Calculated properties

| compound | space group | system | experimental value | theory | remark | result |
|---|---|---|---|---|---|---|
| Al3BaZn | I-4m2, tetragonal | - | - | r2SCAN+D4+SOC | - | calculated Eg 0.0 eV |
| Cu2MnGeS2Te2 | Fmm2 | - | - | PBEsol | - | net magnetization 0.6 Bohr magnetons per atom |
| Cu2ZnGeTe3S | Cm | +1.2% uniaxial strain along [010] | - | HSE06 | - | calculated minimum vertical band gap 0.632 eV |
| AuLi3Se2 | R-3c, rhombohedral | - | - | evGW@r2SCAN | - | calculated Eg 3.8 eV |
| MAX-phase Hf2NSn | - | - | - | TM | - | cell volume per atom 16 A^3/atom |
| Ge3PdSr | I4mm, tetragonal | - | - | r2SCAN | - | near-Fermi-level density of states (DOS, window half-width ≈ 0.2 eV) 0.364 states/eV per atom; unscreened plasma energy averaged over polarisation directions 5.246 eV; ħω_p,ab 5.721 eV; Drude ħω_p (c-axis component) 4.136 eV; ρ0λ averaged over transport directions 15.47 10⁻¹⁶ Ω m²; in-plane ρλ product 13.65 10⁻¹⁶ Ω m² |
| orthorhombic Ag2O4S | - | - | volume 13.40 Å³/atom (diffraction) | r2SCAN | - | cell volume per atom 14 A^3/atom |
| MoTa10W | C2/m, monoclinic | (001) in-plane biaxial strain of +0.75% | - | r2SCAN | - | cell parameter a 5.753 Å; b-axis lattice constant 9.293 Å; cell length c 8.450 Å; ρ 16.32 g/cc; average nearest-neighbor distance 2.793 Å; minimum first-shell distance around Mo 2.774 Å |
| AlN4ScY2 | Pmmm, orthorhombic | - | - | HSE06 | - | calculated minimum vertical band gap 1.430 eV |
| BN | P-6m2, hexagonal | - | a = 2.504, c = 6.661 Å (α, hexagonal) | r2SCAN+rVV10 | doubtful | cell length c 6.508 Å |
| MgZn5 | P-6m2, hexagonal | using the MgAl5 cell parameters | - | r2SCAN | - | near-Fermi-level density of states (DOS, window half-width ≈ 0.2 eV) 0.282 states/eV per atom; unscreened plasma energy averaged over polarisation directions 8.447 eV; ħω_p,ab 7.570 eV; Drude ħω_p (c-axis component) 9.972 eV; ρ0λ averaged over transport directions 9.762 10⁻¹⁶ Ω m²; in-plane ρλ product 11.44 10⁻¹⁶ Ω m² |
| O4Pb3Sr | Cmmm, orthorhombic | - | - | HISS | doubtful | orientationally averaged effective hole mass (harmonic average) 0.154 m_0 |
| AcLuNa2Se4 | P2/m, monoclinic | - | - | SevenNet-0 (machine-learned potential) | - | GH 18.79 GPa; aggregate Young's modulus Y (VRH) 47.95 GPa; Poisson's ratio (Hill) 0.276; aggregate compressional wave velocity VP 3.285 km/s; vt (polycrystal) 1.827 km/s; Debye temperature from elastic constants 199.1 K |
| PdPtTi6 | Pm-3, cubic | +2.25% (110) biaxial strain, out-of-plane dimension fixed | - | HSE06 | - | calculated Eg 0.0 eV |
| Cu3Si | Pmm2, orthorhombic | - | - | mBEEF | - | near-Fermi-level density of states (DOS, window half-width ≈ 0.2 eV) 0.247 states/eV per atom; ⟨vF⟩ 9.404 10⁵ m/s |
| MnIr2Al | Fm-3m | on the lattice of MnCo2Al | - | PET-OMat-S (machine-learned potential) | without LO-TO splitting | highest Γ-point phonon frequency 436 cm-1 |
| IrPdCuGa | F-43m | at 10 GPa | - | HSE12s | - | cell volume per atom 13 A^3/atom |
| Au2HgCl3I | P1 | - | - | r2SCAN | - | orientationally averaged effective hole mass (harmonic average) 2.290 m_0 |
| Pd7In | Fm-3m | - | - | mBEEF | doubtful | near-Fermi-level density of states (DOS, window half-width ≈ 0.2 eV) 1.299 states/eV per atom |
| Cs2Cd2F4BrCl | I4mm | on the lattice of Rb2Cd2F4BrCl | - | r2SCAN+D4 | without LO-TO splitting | highest Γ-point phonon frequency 455 cm-1 |
| As2Cd | I4122, tetragonal | under 3 GPa | - | LDA | - | calculated minimum vertical band gap 0.807 eV |
| CoSnCl2F4 | P-1 | - | - | PBEsol | doubtful: the gap is so narrow that the bands may be inverted | me* 9.01 m_0 |
| Al3Si2Ti3Zn | P-62m, hexagonal | - | - | r2SCAN | - | ρ 4.269 g/cc; average nearest-neighbor distance 2.532 Å; cell parameter a 6.624 Å; cell length c 3.543 Å; average distance from the Ti site to its 11 nearest neighbors 2.801 Å |
| bcc K | - | (001) in-plane biaxial strain of -2% | - | HSE06 | - | near-Fermi-level density of states (DOS, window half-width ≈ 0.2 eV) 0.652 states/eV per atom; ⟨vF⟩ 9.636 10⁵ m/s |
| GeLi2S4Sr | I-42m, tetragonal | - | - | PBEsol on HSE06 bands + SOC | - | one-third of the trace of the electron mobility tensor at 300 K 67.49 cm²/Vs; electron mobility in the ab plane at 300 K 67.18 cm²/Vs; electron mobility (∥ c, 300 K) 68.12 cm²/Vs |
| Co2Ge2Ni | R3m, rhombohedral | under 12 GPa | - | MACE-MPA-0 (machine-learned potential) | without LO-TO splitting | highest Γ-point phonon frequency 288 cm-1 |
| CGeNbZr | P-6m2, hexagonal | - | - | PBEsol | - | cell volume per atom 15 A^3/atom |
| CdCu2S2SiTe2 | C2, monoclinic | [001] axis strained uniaxially by -1% | - | PBEsol | - | strain energy 0.338 meV/atom; σ_uniaxial (tensile > 0) -0.475 GPa |
| MgCuAl4 | C2/m | - | - | EAM (force field) | - | bulk modulus B 101 GPa |
| V2Ru3Zn | P4/mmm | -1.6% uniaxial strain along [001] | - | HSE12 | doubtful: the k-mesh, or the interpolation on it, may be too coarse | near-Fermi-level density of states (DOS, window half-width ≈ 0.2 eV) 0.277 states/eV per atom |
| InP | P63/mmc, hexagonal | under 2 GPa | InP (F-43m): highest zone-centre phonon 304 cm⁻¹ (at room temperature, by Raman scattering, on a single crystal) | r2SCAN | without LO-TO splitting | highest Γ-point phonon frequency 273 cm-1 |
| Pt2ScZn | I4/mmm, tetragonal | - | - | LDA (VWN) | - | near-Fermi-level density of states (DOS, window half-width ≈ 0.2 eV) 0.291 states/eV per atom; ⟨vF⟩ 7.358 10⁵ m/s |